Computed values

Crystal; Symmetry; Case; Theory; Remark; Result; experiment
Ba3AlAs3; Cmce; +3% biaxial strain in the (001) plane; DFT (PBEsol); -; "lattice parameter a 20.31 Å; cell length b 7.020 Å; c 13.01 Å; density ρ 4.754 g cm⁻³; ⟨dNN⟩ 2.860 Å; min. Al–1NN distance 2.522 Å"; "Ba3AlAs3 (Cmce): a = 19.854 Å (single crystal, 200 K, single-crystal X-ray diffraction, on the paper's own axes); unstrained Ba3AlAs3 (orthorhombic, Cmce): density = 4.87 g/cm³ (200 K, from X-ray cell)"
Al3 Cu1; R-3m; -; DFT (PBE); -; "lattice parameter a 2.829 Å; c 26.31 Å; density ρ 3.946 g cm⁻³; ⟨dNN⟩ 2.663 Å"; -
PdNiGe2; Pmn21; +1% uniaxial strain along [001]; DFT (PBEsol); -; "d_max from Pd to its first coordination shell 2.901 Å; average transverse strain -0.349 %"; -
ordered Sn0.1Si0.4Ge0.5; Cm; uniaxially strained by +2.4% along [001]; hybrid DFT (HSE06); doubtful: the k-points may have missed a band edge, or a crossing of bands; theoretical energy band gap 0.89 eV; -
Ga1 N2 Y1; P3m1; -; HSEsol; -; theoretical minimum vertical band gap 2.296 eV; -
Ca1 P2 Zn2; P-3m1; -2% (0001) biaxial strain; PET-MAD-S 1.6 (machine-learned potential); -; "ΔE vs. the undeformed cell 7.974 meV per atom; average in-plane stress (tensile positive) -3.472 GPa"; -
AlSb; I-4m2; -; DFT-LDA; -; V/N 22.4 Å3/atom; AlSb (F-43m): volume = 28.86 Å³/atom (diffraction)
Co6 Mn1 Pt1; P4/mmm; ε_biax = +1.5% in the (100) plane, all other strains zero; DFT-LDA; doubtful: the average over energy may be far from the value at the Fermi level itself, and can even change the other way; "electronic density of states near the Fermi level (within about 0.2 eV) 1.744 states/eV per atom; spin polarization near the Fermi level -10.73 %"; -
Ba1 Hf1 O6 Sn1 Sr1; I-4; -; DFT (PBE); -; theoretical energy band gap 3.76 eV; -
Br1 Mn2 P1; R3m; P = 2 GPa; DFT (PBE); not the ground state; "electronic density of states near the Fermi level (within about 0.2 eV) 0.620 states/eV per atom; mean Fermi speed 1.862 10⁵ m/s; spin polarization near the Fermi level -66.74 %; max. atomic spin moment ms 3.814 Bohr magnetons"; -
Li4In2GaAs; R-3m; -; AM05; -; V/N 17.3 Å3/atom; -
Ga2 N1 P1; R3m; -; DFT (PBEsol); -; V/N 15.8 Å3/atom; -
Fe1 Nb1 Te3; P21/m; nonmagnetic calculation; vdW-DF-cx; -; electronic density of states near the Fermi level (within about 0.2 eV) 0.901 states/eV per atom; -
ordered Ga0.5Al1.5O3; R-3; -2% (0001) biaxial strain; DFT (PBEsol); -; theoretical energy band gap 4.95 eV; Ga0.5Al1.5O3 (alloy, R-3c): band gap = 7.88 eV (film, XPS energy-loss onset)
Pb1 S1 Sn1 Te1; C2/m; -; HSE06@PBE; -; theoretical energy band gap 0.44 eV; -
MgTe; P63mc; -; DFT (PBEsol); -; static k value 7.9; MgTe (β, wurtzite, P63mc): static permittivity = 6.1
γ′-AlNi3; Pm-3m; -; DFT (PBEsol); -; E_f -0.45 eV atom⁻¹; formation enthalpy = -37.5 kcal/mol (L1_2)
As1 Cd1 I1 Zn1; R3m; -1% (0001) biaxial strain; PET-OMAD-S (machine-learned potential); without LO-TO splitting; highest phonon wavenumber at q = 0 (without LO–TO splitting) 260 1/cm; -
Al4TeSe2S; P3m1; -; PBE+D3(BJ); -; E_f -0.59 eV atom⁻¹; -
ordered Sn0.5Ge0.5O2; P-3m1; +1% (0001) biaxial strain; hybrid DFT (HSE06); -; theoretical energy band gap 2.73 eV; -
Cr1 Mo1 O6; -; free-standing 2D crystal; DFT (PBEsol); -; theoretical energy band gap 1.14 eV; -
Ag3 Zn1; Pm-3m; -; PBE+SOC; -; theoretical energy band gap 0.00 eV; -
Hf1 O8 Ti2 V1; Cm; -1.5% (001) biaxial strain; DFT (PBE); -; "d_max from Hf to its first coordination shell 2.385 Å; perpendicular strain ε⊥ along the (001) normal 1.306 %"; -
Hg1 Mg1 Te3 Zn1; P3m1; -4.5% (0001) biaxial strain; PBE+D3; -; "ΔE vs. the undeformed cell 29.87 meV per atom; average in-plane stress (tensile positive) -3.479 GPa"; -